Simulation summary

The (110) surface of CdIn6Sb4Se4 [F-43m] was studied in r²SCAN+rVV10, where its surface formation energy equals 0.48 J/m2.

BaAgP [P63/mmc, hexagonal] was studied in DFT-r2SCAN, where its high-frequency dielectric constant ε∞ (r2SCAN) equals 10.78.

Within DFT-r2SCAN, LiNb3O8 [P21/c, monoclinic] is found to have a shear modulus of 61 GPa and a Young's modulus of 154 GPa.

LaGeBO5 [P31, trigonal] was studied in r²SCAN, at 300 K with vibrations, where its r2SCAN volume at 300 K including vibrational effects equals 12.30 A^3/atom. In experiments on it, the volume is 12.23 Å³/atom (diffraction).

hexagonal NbB2 (spin-orbit: if heavy) was studied in anisotropic Eliashberg theory in r²SCAN, where its anisotropic Eliashberg Tc (r2SCAN, with any spin-orbit correction) equals 13.1 K.

zinc-blende CdS [F-43m, cubic] (temperature: 300) was studied in Boltzmann equation in PET-MAD, on a structure that the potential relaxed and DFT didn't, where its mean LTC at 300 K (phonon Boltzmann equation, machine-learned force field) equals 13.59 W m⁻¹ K⁻¹, its MLIP-BTE lattice thermal conductivity κL in the best-conducting direction at 300 K equals 13.59 W m⁻¹ K⁻¹, its LTC in the most thermally resistive direction at 300 K from the phonon Boltzmann equation with MLIP force constants equals 13.59 W m⁻¹ K⁻¹, its κL,max/κL,min at 300 K (MLIP, BTE) equals 1.00, its MLIP-BTE average κ_lat at 300 K with no isotope scattering equals 14.31 W m⁻¹ K⁻¹ and its MLIP-BTE average phonon linewidth normalized by frequency at 300 K equals 1.02 %. As measured, CdS (P63mc) has a thermal conductivity of 20 W/(m K) (283 K, handbook value).

O1-NiO2 was studied in strained cells' stresses (r²SCAN+U+rVV10), where its longitudinal (P-wave) modulus fed into AMSET equals 157 GPa.

Within DFT-r2SCAN, Y4SiS3 [I4/mmm, tetragonal] (spin-orbit: if heavy) is found to have a line resistivity at 8 nm linewidth and 300 K (square cross-section, r2SCAN with any spin-orbit coupling correction) of 34.7 uOhm cm.

Within DFT-r2SCAN, MgZnAsBr [P-3m1, trigonal] is found to have a shear modulus of 14 GPa and a Young's modulus of 35 GPa.

TlLa2Mo2O8(AsO4) [C2/c, monoclinic] was studied in DFT-r2SCAN, where its bulk modulus equals 79 GPa.

Within phonons alone in r²SCAN, at 300 K, Zr2Rh [I4/mmm, tetragonal] (spin-orbit: if heavy) is found to have a phonon-limited electrical resistivity at 300 K (r2SCAN, including any spin-orbit correction) of 32.75 uOhm cm and an electronic mean free path ℓ at T = 300 K from r²SCAN, with any spin–orbit coupling correction included of 4.8 nm.

Si4N5 [C2/m, monoclinic] (temperature: 300) was studied in DFT-r2SCAN, where its maximum directional lattice thermal conductivity at 300 K from the Boltzmann transport equation with r2SCAN equals 264.71 W m⁻¹ K⁻¹, its κL (avg., isotopically pure, 300 K, r2SCAN-BTE) equals 147.95 W m⁻¹ K⁻¹, its 4-phonon to total scattering rate ratio for heat-carrying modes (phonon BTE, r2SCAN, 300 K) equals 1.9 %, its phonon mean free path at which the normalized cumulative κL reaches 0.5 (BTE with r2SCAN, T = 300 K) equals 351.9 nm, its aa component of the lattice thermal conductivity tensor at 300 K (BTE with r2SCAN force constants) equals 73.72 W m⁻¹ K⁻¹ and its lattice contribution to the thermal conductivity along b at 300 K (Boltzmann transport, r2SCAN meta-GGA) equals 264.71 W m⁻¹ K⁻¹.

Within DFT-HSE06, MgGa2O4 [Pnma, orthorhombic] is found to have a theoretical band gap of 4.86 eV.

Mg6As3P [P42/nmc, tetragonal] was studied in strained cells' levels (r²SCAN, without spin-orbit coupling), where its CBM deformation potential E_def equals 2.6 eV.

The (100) facet of Cd3Sb2O8 [C2/m, monoclinic] was studied in DFT-r2SCAN, where its ionization potential (IP) equals 6.57 eV.

Within DFT-HSE06, AgAuSb2Te2 [Cc, monoclinic] is found to have a theoretical band gap of 0.64 eV.